At the MACE-MPA-0 (machine-learned potential) level, Ba2Sb2O2Te3 (C2/m) shows a volume of 30.5 Å³ per atom.
According to PET-OMat-S (machine-learned potential), Ba2Ca2AgAu3Bi4 (Cm) has a volume of 30.3 Å³ per atom.
At the DFT (LDA) level, B2 CoFe (Pm-3m) (-3% biaxial strain in the (111) plane) shows a volume of 10.2 Å³ per atom. Experiment gives unstrained CoFe (Pm-3m) a volume of 11.66 Å³/atom (diffraction).
According to PBE0+SOC, ordered Mg0.4Zn0.6S0.8Se0.2 (I-4m2) has a volume of 21.6 Å³ per atom.